{"formula": "Ca1 O4 S1", "sg": "F-43m", "case": "-0.5% uniaxial strain along [001]", "xc": "PBEsol", "volume [Å³ per atom]": 25, "expt.": "unstrained Ca1 O4 S1 (Cmcm): volume 12.73 Å³/atom (diffraction)"}
{"formula": "Sr2TiNbO6", "sg": "P4/mmm", "case": "-0.8% uniaxial strain along [100]", "xc": "PBE", "volume [Å³ per atom]": 13}
{"formula": "Co4 Ni1 Si4 V3", "sg": "Pm", "case": "-2.4% biaxial strain in the (001) plane", "xc": "PBE", "volume [Å³ per atom]": 12}
{"formula": "2H-BaMnO3", "sg": "P63/mmc", "xc": "PBEsol", "remark": "not the ground state", "volume [Å³ per atom]": 14, "expt.": "volume 13.54 Å³/atom (diffraction)"}
{"formula": "Fe3PdN", "sg": "Pm-3m", "case": "+2.4% biaxial strain in the (001) plane", "xc": "PBE", "volume [Å³ per atom]": 12}
{"formula": "Al5 Au1 W2", "sg": "P4/mmm", "case": "+1% biaxial strain in the (001) plane", "xc": "EAM (force field)", "volume [Å³ per atom]": 17}
{"formula": "LiYAgP2", "sg": "Pmmm", "case": "-2% uniaxial strain along [010]", "xc": "vdW-DF-cx", "volume [Å³ per atom]": 17}
{"formula": "O4 Sn1 Zr1", "sg": "P-4m2", "xc": "PBE", "volume [Å³ per atom]": 12}
{"formula": "Co3 Ni2 Si10", "sg": "Immm", "xc": "r2SCAN", "volume [Å³ per atom]": 13}
{"formula": "Ir1 Pt3 Si4", "sg": "Pm", "xc": "PET-OMat-S (machine-learned potential)", "volume [Å³ per atom]": 15}
{"formula": "Hf1 Si4 Ti2 Zr1", "sg": "Pmm2", "xc": "PBEsol", "volume [Å³ per atom]": 16}
{"formula": "Ge1 Li4 O10 Si1 Zr2", "sg": "P-4m2", "xc": "PBEsol", "volume [Å³ per atom]": 11}